Q: What does GGA-PBEsol give for ordered KTa0.5Nb0.5O3 in P4/mmm?
A: The calculated E_g (direct) is 1.942 eV.

Experimentally, SnO2 (P42/mnm) has a band gap of 3.8 eV (rutile, powder, UV-vis-NIR diffuse reflectance).
Task: estimate the GGA-PBE result for rutile SnO2 in P4_2/mnm.
Answer: calculated band gap 1.1 eV

In experiments on unstrained Mn3ZnN (Pm-3m), the volume is 11.88 Å³/atom (diffraction).
Task: estimate the GGA-PBEsol result for Mn3ZnN in Pm-3m (biaxially strained by -1% in the (001) plane).
Answer: V/N 10 Å³ per atom

Q: What does SevenNet-l3i5 (machine-learned potential) give for NbTi3O8 in P6_3mc?
A: The V/N is 12 Å³ per atom.

Task: estimate the BLYP result for In2AlP2As in P3m1.
Answer: elastic stiffness c33 111.1 GPa, elastic stiffness c44 28.28 GPa, ν_H 0.245, H_V (empirical estimate) 4.863 GPa, longitudinal sound speed in the polycrystalline material 4.864 km s⁻¹ and transverse elastic wave velocity in the polycrystal 2.826 km s⁻¹

Q: What does GGA-PBEsol give for YSc4N5 in I4/m (biaxially strained by +2% in the (110) plane)?
A: The V/N is 12 Å³ per atom.

Q: What does GGA-PBE give for Pb2LaNbO6 in Pmm2?
A: The formation enthalpy is -2.1 eV/atom.

In experiments on FePO4 (Pnma), the ordered moment is 4.15 μB (for Fe, at 2 K, by neutron diffraction, on a powder).
Task: estimate the GGA-PBEsol result for FePO4 in Cmcm.
Answer: highest spin moment of any atom 3.727 Bohr magnetons